Calculated properties

formula; space group; case; theory; atomic volume [Å³/atom]; observed
Al2TaW; Cmmm, #65; -; SCAN; 15.6; -
SiSSe; Ima2; at 6 GPa; r2SCAN+D3(BJ); 21.1; -
Mg3O5Sr2; Immm, #71; +0.8% uniaxial strain along [001]; HISS; 12.8; -
YPd; Cmcm; -; vdW-DF; 23.3; -
AlRh2Zn; Fm-3m, #225; -1% uniaxial strain along [001]; DFT (r2SCAN); 13.2; -
AgAuCuTaTe4; P222, #16; -; DFT (r2SCAN); 30.1; -
GaIn4P2Sb3; R3m, #160; -; r2SCAN+rVV10; 29.6; -
CHfInTi2; P4/mmm, #123; -; hybrid DFT (HSE06); 16.1; -
CuAgB2O4; C2; -; rVV10; 11.9; -
RbSrMg4; F-43m; -; MACE-MPA-0 (machine-learned potential); 33.6; -
InN3Sc2; I4/mmm, #139; +1.5% biaxial strain in the (001) plane; PET-MAD-S 1.6 (machine-learned potential); 12.0; -
chalcopyrite AgAlTe2; -; -1.6% biaxial strain in the (110) plane; r2SCAN+D3(BJ); 29.7; unstrained AgAlTe2 (I-42d): volume = 29.31 Å³/atom (diffraction)
ordered PbS0.6Se0.4; R-3m, #166; -3% uniaxial strain along [0001]; BEEF-vdW; 28.7; -
cubic O3Re; -; at 3 GPa; DFT (LDA); 13.0; O3Re (Pm-3m) at ambient pressure: volume = 13.02 Å³/atom (diffraction)
PtCu2Al; F-43m; -; vdW-DF-C09; 13.0; -
fluorite-type CoSi2; -; -2% uniaxial strain along [111]; GFN1-xTB (tight binding); 13.6; unstrained CoSi2 (Fm-3m): volume = 12.87 Å³/atom (diffraction)
Al3Pd2Y; P6/mmm, #191; -; DFT-PBEsol; 17.2; -
GaN4ScY2; R3m, #160; -; DFT-PBEsol; 12.3; -
ordered MgS0.5Se0.5; R-3m, #166; -; hybrid DFT (HSE06); 18.8; -
BaYS2F; P4/mmm; -; DFT (r2SCAN); 24.8; -
AgInZr2; Cmmm, #65; -; HSE03; 20.9; -
MgPb2S2Se; Immm, #71; -; LAK; 25.6; -
As4V; C2/c, #15; -; DFT (r2SCAN); 19.3; -
Cl3Hg3N; Pm, #6; -; PET-OMat-S (machine-learned potential); 26.6; -